Simulation summary

At the r²SCAN+rVV10 level, a 2D sheet of tin monoxide (space group Pmn21, No. 31) (2 layers) (remark: doubtful) shows a height between the outermost atoms of 8.435 Å.
At the WC level, Ba4HfZrPb2O12 (space group I4/mmm, No. 139) shows a mean electron mass of 0.18 m_e.
According to DFT (PBE), the (11-20) surface of CuBi (space group P63/mmc, No. 194) (8.7 Å film) has a density of states within about 0.2 eV of the Fermi level of 0.344 states/eV per atom.
According to DFT (PBE), a 2D sheet of InGa7Se5S3 has an energy of formation of -0.60 eV/atom.
According to DFT-LDA, the (010) surface of HfTiSi2 (space group P21/m, No. 11) (9.2 Å film) has a density of states within about 0.2 eV of the Fermi level of 0.485 states/eV per atom.
At the MACE-MPA-0 (machine-learned potential) level, a neutral native oxygen interstitial in magnesium hafnate (space group R3c, No. 161) (40-atom cell, from the pure elements) shows a defect formation energy of 1.40 eV.
According to SevenNet-0 (machine-learned potential), the (010) surface of Li4AlTaO6 (space group Amm2, No. 38) (10.3 Å film) has a surface energy of 0.47 J/m2.
According to DFT (PBEsol), the (111) surface of CaF2-type nickel disilicide (15.6 Å film) has a surface energy of 1.22 J/m2.
At the PBEsol+D3 level, a 2D sheet of BiSbSe2Te (space group C2/m, No. 12) (1 layer) shows an ionization energy of 5.48 eV.
According to HSE06@PBE, CdHgS2 (space group R3m) has a calculated band gap of 1.07 eV.
According to DFT (r2SCAN), the (111) surface of L12 TiNi3 (space group Pm-3m) (8.2 Å film) (remark: doubtful) has a density of states within about 0.2 eV of the Fermi level of 0.917 states/eV per atom.
According to DFT (PBEsol), Ga2Al3As5 (space group Imm2, No. 44) has a lattice constant a of 4.016 Å, a lattice constant b of 20.06 Å, a lattice constant c of 5.668 Å, a density of 4.327 g/cm³, a mean distance to the nearest neighbour of 2.455 Å and a mean distance from Ga to its 4 nearest neighbours of 2.455 Å.
According to DFT (PBE), the (110) surface of zinc-blende ZnS (space group F-43m) (9.5 Å film) has an ionization energy of 6.00 eV. As measured, the (110) surface of ZnS (F-43m) has an ionisation energy of 7.5 eV ((110) face, photoemission).
At the SevenNet-l3i5 (machine-learned potential) level, Sr2ZrTiO6 (space group Fm-3m, No. 225) shows an energy of formation of -3.17 eV/atom.
At the DFT (r2SCAN) level, Na5Ag3Se4 (space group P-43m, No. 215) shows a density of 4.441 g/cm³, a mean distance to the nearest neighbour of 2.824 Å, a lattice constant a of 6.558 Å, a mean distance from Na to its 4 nearest neighbours of 2.850 Å and a mean distance from Ag to its 4 nearest neighbours of 2.824 Å.
At the SevenNet-l3i5 (machine-learned potential) level, neutral nitrogen in an interstitial position in Cu3Au5 (space group I4/mmm, No. 139) (32-atom cell, Au-rich) shows a defect formation energy of 2.43 eV.
At the DFT (PBE) level, the (100) surface of PbFCl-type BaFCl (4.3 Å film) shows an ionization energy of 7.24 eV.
At the DFT (PBEsol) level, the (110) surface of MnFe2Ni (space group P4/mmm, No. 123) (3.4 Å film) shows a net moment of 2.30 μB/atom.
At the PBE+D4 level, KAgHN (space group R3m, No. 160) (remark: doubtful: it includes the strain energy of another functional's geometry) shows an energy of mixing from K2HN and Ag2HN in the R3m structure of -78.08 meV/atom.
At the DFT-LDA level, Zr6CN5 (space group P-3m1, No. 164) shows a density of states within about 0.4 eV of the Fermi level of 0.296 states/eV per atom.
At the DFT (PBEsol) level, a neutral cadmium vacancy defect in CdZnSn2O6 (space group R3, No. 146) (40-atom cell) shows a mean outward shift of the defect site's first shell of neighbours of 0.057 Å and a largest shift of a host atom of 0.205 Å.
According to DFT (PBEsol), the (110) surface of zinc-blende MgSe (space group F-43m) (8.4 Å film) has an electron affinity of 3.54 eV.
According to DFT (PBE), Al12Ag3Au (space group Im-3m, No. 229) has a density of states within about 0.4 eV of the Fermi level of 0.402 states/eV per atom.
According to PBE+D3, a 2D sheet of InGaSSe (space group P3m1, No. 156) (2 layers) (remark: doubtful) has an ionization energy of 6.15 eV.
At the DFT (PBE) level, neutral oxygen in an interstitial position in hcp iridium (space group P63/mmc, No. 194) (36-atom cell) shows a largest shift of a host atom of 0.394 Å.
At the DFT (PBEsol) level, the (100) surface of CaMnSi (space group P4/nmm, No. 129) (7.8 Å film) shows a net moment of 0.67 μB/atom.
At the PBE0@PBE level, Li5Cl4Br (space group I4/mmm) shows a calculated widest gap near the Fermi level of 7.837 eV and a calculated gap between filled and empty levels of 7.837 eV.
According to PBE0@PBE, the (11-20) surface of lithium borocarbide (space group P63/mmc, No. 194) (6.9 Å film) has an ionization energy of 5.10 eV.
At the MACE-MPA-0+D3(BJ) (machine-learned potential) level, Li2ReCl6 (space group R-3, No. 148) (remark: without LO-TO splitting) shows a top optical phonon of 323 cm-1.
According to DFT (PBE), a neutral phosphorus-on-molybdenum antisite in molybdenum phosphide (space group P3m1, No. 156) (36-atom cell, P-rich) has a defect formation energy of 2.18 eV.
According to DFT (PBEsol), the (001) surface of TaNb2C3 (space group I4/mmm, No. 139) (13.4 Å film) has a calculated band gap of 0.00 eV.
According to rev-vdW-DF2, a substitutional phosphorus impurity at the sulfur site (site 3 of 4) in HfSnS4 (space group P3m1, No. 156) (1 in 16) has a calculated widest gap near the Fermi level of 0.524 eV and a calculated gap between filled and empty levels of 0.000 eV.